We ran N12 on BeZn3S4 (P-43m) (-0.8% uniaxial strain along [001]) and found that its mean electronic dielectric constant ε∞ is 5.340, its static refractive index n(0) averaged over directions is 2.311 and its linear birefringence (e-ray index minus o-ray index) is -0.008.

We ran r2SCAN on Heusler TiCo2Ge (-1% biaxial strain in the (110) plane) and found that its lowest q = 0 optical phonon frequency ν_opt (minus sign if imaginary) is 216.1 cm^-1.

We ran LDA on AgPbIrH6 (P3m1) and found that its hole conductivity effective mass (directional harmonic mean) is 0.659 m0.

When ordered Cd0.75Hg0.25S0.5Te0.5 (P3m1) (+1% uniaxial strain along [0001]) is calculated with PBEsol, the lowest q = 0 optical phonon frequency ν_opt (minus sign if imaginary) is 19.39 cm^-1.

When ScRuNiIn (F-43m) is calculated with PET-OMat-S (machine-learned potential), the lowest q = 0 optical phonon frequency ν_opt (minus sign if imaginary) is 159.2 cm^-1.

We ran r2SCAN on Ag2CdSiSeTe3 (Cm) and found that its lowest q = 0 optical phonon frequency ν_opt (minus sign if imaginary) is 27.72 cm^-1.

When Ti2MoAlN2 (Imm2) (at 16 GPa) is calculated with HSE06, the calculated band gap Eg is 0.00 eV.

We ran PBEsol on Cs2Hg3Sn2S8 (P-1) and found that its calculated band gap Eg is 1.58 eV.

We ran PBEsol on chalcopyrite CuAlSe2 (I-42d) (-2% biaxial strain in the (100) plane) and found that its strain energy per atom is 4.682 meV/atom and its ⟨σ∥⟩ (tension positive) is -1.786 GPa.

When GeSi2 (Fddd) is calculated with PBEsol, the mean atomic volume is 16.0 Å³/atom.

When Rb4ZnP2 (R-3m) is calculated with BEEF-vdW, the CBM effective mass is 0.26 m0.

When Mn3Pt2 (P4/mmm) (-1% uniaxial strain along [100]) is calculated with PBEsol (remark: not the ground state; doubtful), the magnetic moment per atom is 1.75 μB/atom.

When Sn2MgO2Cl2 (C2/m) is calculated with r2SCAN+rVV10, the ΔHf is -1.82 eV/atom.

We ran PBEsol on CsKSn2O3 (C2) (remark: without LO-TO splitting) and found that its ω_max(Γ) is 639 cm^-1.

We ran HSE06 on Pd5Hf (Cmmm) (on the lattice of Pd5Zn) and found that its lowest q = 0 optical phonon frequency ν_opt (minus sign if imaginary) is 107.4 cm^-1.

We ran MACE-MPA-0 (machine-learned potential) on Sr4NiPtCu2P4 (Imm2) (+2% biaxial strain in the (001) plane, other dimensions held) and found that its lowest q = 0 optical phonon frequency ν_opt (minus sign if imaginary) is 62.24 cm^-1.

We ran PBEsol on Pb2CdS2Se (Cm) (+3% biaxial strain in the (001) plane, other dimensions held) (remark: doubtful) and found that its mean electronic dielectric constant ε∞ is 12.59 and its static refractive index n(0) averaged over directions is 3.548.

When ordered PbSe0.5Te0.5 (P4/nmm) is calculated with MS-PBEl, the calculated minimum direct band gap is 0.527 eV. In the lab, PbSe0.5Te0.5 (alloy, Fm-3m) shows a band gap of 0.3 eV (300 K, optical gap).

When Ti2GaN (R3m) is calculated with MACE-MPA-0 (machine-learned potential), the mean atomic volume is 13.1 Å³/atom.

When PtZn2Ge (P63/mmc) is calculated with PBEsol, the lowest q = 0 optical phonon frequency ν_opt (minus sign if imaginary) is 38.31 cm^-1.

When ScGeTe3 (P-31m) is calculated with rVV10, the lattice parameter a is 7.188 Å, the unit-cell edge length c is 7.111 Å, the mass density is 5.222 g/cc and the mean NN distance is 2.672 Å.

When Zr6PtBiSb (P-6) is calculated with rev-vdW-DF2 (remark: doubtful: it includes the strain energy of another functional's geometry), the mixing energy relative to Zr6PtSb2 and Zr6PtBi2 in the P-62m structure is -0.897 meV/atom.

We ran DD-r2SCANH on AgGaTe2 (I-42d) (+3% biaxial strain in the (110) plane, other dimensions held) and found that its calculated minimum direct band gap is 1.066 eV. Experimentally, unstrained AgGaTe2 (chalcopyrite, I-42d) has a band gap of 1.32 eV (direct).

When ordered In0.25Ga0.75P0.75Sb0.25 (R3m) (-0.5% biaxial strain in the (0001) plane) is calculated with GFN1-xTB (tight binding), the strain energy per atom is 0.519 meV/atom and the ⟨σ∥⟩ (tension positive) is -0.688 GPa.